First-principles data

SbBiSeTe₂ [R3m] by PET-OMat-S+D3(BJ) (machine-learned potential) → cell volume per atom 30.6 A^3/atom
InBTeF4 [F-43m], As substituting for Te, 1 in 4 by GGA-PBE → unit-cell edge length a 7.708 Å, ⟨dNN⟩ (dopant site, 20-fold coordination) 3.153 Å, relative change in volume per atom -0.588 %
CdAlCrS₄ [Imma] by LDA → maximum spin magnetic moment on a single atom 2.694 μ_B
TiTaC₂ [R3̄m] by GGA-PBEsol → D(E) averaged from about 0.4 eV below to about 0.4 eV above EF 0.284 states/eV per atom
LaYNi2C4 [Pmm2] by GGA-PBE → unit-cell edge length a 3.806 Å, b-axis length 4.547 Å, lattice constant c 6.088 Å
TaWSi₄ [Cmmm], neutral W monovacancy, 36-site supercell, all Δμ = 0 relative to the elemental phases by MACE-MPA-0 (machine-learned potential) → ΔEf 3.19 eV
Ge2N2O [Imm2], (110) surface, 11.8 Å film by GGA-PBE → ionization potential (IP) 6.82 eV
Fe₄Co(100) slab [C2/m], slab thickness = 10.4 Å by GGA-PBE (remark: doubtful) → WF 4.55 eV
Na2CoSnO4 [C2/m], neutral Sn vacancy, 32-atom cell by GGA-PBE → total magnetic moment per cell 16 μ_B, maximum spin magnetic moment on a single atom 2.693 μ_B
strontium cerate (SrCeO₃) [P3m1], (112̄0) surface, slab thickness = 9.6 Å by HSE → computed minimum direct band gap 3.581 eV
CoPtNi, (001) film, about 13 Å thick ({0001} on the underlying hexagonal axes) by WC → magnetic moment per atom 0.97 μB/atom
VSiC₂(112̄0) slab [P3m1], slab thickness = 6.3 Å by GGA-PBE → mean nearest-neighbour (NN) spacing 1.851 Å, vertical distance between the film's topmost and bottommost nuclei 4.839 Å, minimum interatomic distance 1.795 Å
SnCuO₂ [P4mm] by optB86b-vdW+U → D(E) averaged from about 0.2 eV below to about 0.2 eV above EF 0.481 states/eV per atom, mean magnitude of the group velocity on the Fermi surface 3.119 10⁵ m/s
ferroelectric lithium niobate(112̄0) slab [R3c], slab thickness = 10.3 Å by HSE06@PBE → electron affinity χ 3.07 eV; vs experiment: LiNbO3 (R3c): electron affinity 1.5 eV
4H hexagonal silver by EAM (force field) → cell volume per atom 17.1 A^3/atom; vs experiment: volume 18.04 Å³/atom (diffraction)
Na3AgIn2 [Fd-3m], Cd substituting for Ag, 1 in 4 by GGA-PBEsol → D(E) averaged from about 0.4 eV below to about 0.4 eV above EF 0.349 states/eV per atom
Td-tungsten ditelluride, 2D sheet, 1-layer by PBE+D3(BJ) (remark: doubtful: the average over energy may be far from the value at the Fermi level itself, and can even change the other way) → D(E) averaged from about 0.2 eV below to about 0.2 eV above EF 0.172 states/eV per atom
Al2PAs [P3m1] by GGA-PBEsol → computed band-gap energy 1.60 eV
hexagonal Laves phase NbFe₂(101̄0) slab, slab thickness = 4.1 Å by GGA-PBEsol → magnetic moment per atom 1.13 μB/atom
HfGeO4 [Cmmm], (100) surface, 6.6 Å film by GGA-PBE → mean nearest-neighbour (NN) spacing 1.905 Å, vertical distance between the film's topmost and bottommost nuclei 6.325 Å, minimum interatomic distance 1.788 Å
ordered Ga₁.₅Al₀.₅S₃ [Cm] by GGA-PBE → cell volume per atom 19.8 A^3/atom
dicobalt boride (Co₂B) [I4/mcm] by LDA → magnetic moment per atom 0.52 μB/atom; vs experiment: saturation moment per atom 0.507 μB (Al2Cu type, bulk magnetic measurements)
ordered Mg₀.₅Zn₀.₅Te(112̄0) slab [R3m], slab thickness = 4.4 Å by GGA-PBEsol → specific surface energy 0.29 J m-2
Hf2Zr2AuCu [C2/m] by GGA-PBEsol → unit-cell edge length a 11.70 Å, b-axis length 3.211 Å, lattice constant c 6.429 Å, crystal density 11.43 g/cm³, mean nearest-neighbour (NN) spacing 2.872 Å, ∠(a, c) of the conventional cell 105.7 deg